Formula	Space group	Case	Method	Remark	Result	experiment
tetragonal HfSrSb2Te2	P4mm	-	PET-OMAD-S (machine-learned potential)	-	elastic constant C44 23.05 GPa; Poisson's ratio (Hill average) 0.286; longitudinal speed of sound in a polycrystal 3.271 km/s; transverse speed of sound in a polycrystal 1.790 km/s; elastic Debye temperature 196.8 K	-
ZnLaScO4	I4mm	-	SevenNet-l3i5 (machine-learned potential)	-	volume 12.9 Å³/atom	-
tetragonal NbTiN2	P4/mmm	+1% uniaxial strain along [001]	PET-OMAD-S (machine-learned potential)	-	volume 10.0 Å³/atom	-
tetragonal SnTiPbBaO6	I-4m2	-	PBE	-	lattice constant a 5.758 Å; lattice constant c 8.143 Å; density 7.467 g/cm³; mean distance to the nearest neighbour 2.176 Å	-
tetragonal Ni6FeMn	P4/mmm	-1.2% biaxial strain in the (110) plane	PBE	-	density of states within about 0.2 eV of the Fermi level 0.715 states/eV per atom; spin polarisation near the Fermi level -38.73 %; largest spin moment on one atom 3.251 μB; energy relative to the unstrained cell 4.492 meV/atom; mean in-plane stress, positive in tension -4.848 GPa	-
hexagonal SiP2O7	P63/m	-	PBEsol	without LO-TO splitting	highest zone-center phonon 1260 cm-1	SiP2O7 (cubic, Pa-3): highest zone-centre phonon = 1234 cm⁻¹ (polycrystal, Ag mode, Raman spectroscopy)
tetragonal GeSi4C5	I-4	on the lattice of SnSi4C5	PBEsol	doubtful	electron effective mass 0.30 m_e	-
orthorhombic Ti2ZrHfO8	C222	-	PBEsol	-	volume 12.7 Å³/atom	-
monoclinic As2Sb2SeTe5	Pm	-	LDA	doubtful: the gap is so narrow that the bands may be crossed or inverted	computed band gap 0.13 eV	-
orthorhombic Sn2SrBaSe6	Imm2	-	PBEsol	-	volume 28.5 Å³/atom	-
Mo3Nb3CN5	P4mm	-	PET-OMat-S (machine-learned potential)	without LO-TO splitting	highest zone-center phonon 631 cm-1	-
monoclinic Al2GaSc3N6	Cm	-	GW (G₀W₀@PBEsol)	-	computed band gap 3.90 eV	-
hexagonal SnAgLu	P-62m	on the lattice of ScAgSn	PBEsol	-	density of states within about 0.2 eV of the Fermi level 0.146 states/eV per atom	-
MoSSe	P-6m2	-1.6% biaxial strain in the (0001) plane	HSE06@PBE	-	computed smallest direct gap 1.710 eV	-
tetragonal Sn2Hf4SiGeO16	P-4m2	-3% uniaxial strain along [100]	PET-OMAD-S (machine-learned potential)	doubtful: the cells may differ in a second way, such as a distortion that only some of them made, so their differences needn't come from the stated change	energy relative to the unstrained cell 7.650 meV/atom; uniaxial stress, positive in tension -7.978 GPa	-
WMoSe2Te2	P-6m2	+1.5% biaxial strain in the (0001) plane, other dimensions held	GW (G₀W₀@PBE)	doubtful: the step to a band edge, which was taken from another method's bands, may not hold here	computed band gap 0.73 eV	-
cubic MnTiCa2O6	Fm-3m	-	PBE+U	not the ground state; doubtful	hole mass (harmonic mean over directions) 1.077 m_e	-
trigonal Bi2GaAu	P3m1	-	PET-OMat-S (machine-learned potential)	-	lowest optical phonon at the zone centre (negative if imaginary) 13.37 cm⁻¹	-
ScTi3C4	Cmmm	-	GFN1-xTB (tight binding)	-	lowest optical phonon at the zone centre (negative if imaginary) 187.1 cm⁻¹	-
rhombohedral Al2InYO6	R32	-	LDA	-	volume 9.7 Å³/atom	-
tetragonal ZnCdSe2	P-4m2	-	PBEsol	-	shear modulus (Hill average) 20.75 GPa; Young's modulus (Hill average) 55.61 GPa; elastic constant C11 90.67 GPa; elastic constant C12 31.93 GPa; elastic constant C13 49.97 GPa	-
PbSnSbBi	R3m	at 0.5 GPa	PBE	-	volume 34.2 Å³/atom	-
YTaO4	P21/c	-	SevenNet-0 (machine-learned potential)	-	volume 12.8 Å³/atom	YTaO4 (P2/c): volume = 12.21 Å³/atom (diffraction)
cubic TiZrBa2O6	Fm-3m	-	r²SCAN0	-	computed smallest direct gap 5.006 eV	-
hexagonal MgPbSSe	P-6m2	-	rev-vdW-DF2	-	density 4.353 g/cm³; mean distance to the nearest neighbour 2.586 Å; lattice constant a 4.725 Å; mean distance from the Mg site to its 4 nearest neighbours 2.670 Å	-
tetragonal Al2CoRu	P4/mmm	+6.75% shear strain between [110] and [001]	r2SCAN	-	mean distance to the nearest neighbour 2.424 Å; shortest distance from Co to its first shell of neighbours 2.406 Å; longest distance from Co to its first shell of neighbours 2.589 Å	-
tetragonal LaSi2TaO8	I-4m2	at 2.5 GPa	PBEsol	-	change in volume -1.261 %	-
monoclinic W4SSe6Te	Cm	-	PET-OMat-S+D3(BJ) (machine-learned potential)	-	shear modulus (Hill average) 35.48 GPa; Young's modulus (Hill average) 87.69 GPa; Poisson's ratio (Hill average) 0.236	-
trigonal Bi2AlGa	P3m1	+2% biaxial strain in the (0001) plane	PBEsol	-	strain normal to the (0001) plane -0.986 %	-
Ga2Tl2SeSTe2	-	sheet	HSE06+D3(BJ)	doubtful	ionization potential 5.55 eV	-
cubic SnMg2	-	-	AM05	doubtful	density of states within about 0.2 eV of the Fermi level 0.081 states/eV per atom	-
rhombohedral LuYO3	R3c	+1.5% uniaxial strain along [11-20]	PBE0	doubtful: it includes the strain energy of another functional's geometry	energy relative to the unstrained cell 0.853 meV/atom	-